First-principles data

ZnPbI4 (P3m1) | PBE+D3(BJ) | unit-cell parameter a 4.223 Å | lattice constant c 13.99 Å | ρ 5.997 g/cm3 | mean NN distance 3.048 Å | min. Pb–1NN distance 3.198 Å | longest Pb bond length in the first coordination shell 3.199 Å
CdCl2-type nickel(II) chloride, at 3 gigapascals | PBE+D3(BJ) | unit-cell parameter a 3.399 Å | lattice constant c 16.18 Å | ρ 3.990 g/cm3 | mean NN distance 2.359 Å | min. Cl–1NN distance 2.359 Å | longest Cl bond length in the first coordination shell 2.359 Å [measured: NiCl2 (R-3m) at ambient pressure: a = 3.483, c = 17.4 Å (diffraction), density = 3.55 g/cm³]
Si5C3Ge2 (Imm2) | PBE | unit-cell parameter a 3.158 Å | unit cell dimension b 18.41 Å | lattice constant c 4.696 Å | ρ 3.913 g/cm3 | mean NN distance 2.014 Å
ordered Ga0.75Al0.25N (Pm) | PBEsol | unit-cell parameter a 5.142 Å | unit cell dimension b 3.164 Å | lattice constant c 5.476 Å | ρ 5.446 g/cm3 | mean NN distance 1.918 Å | lattice angle β of the conventional cell 90.04 degrees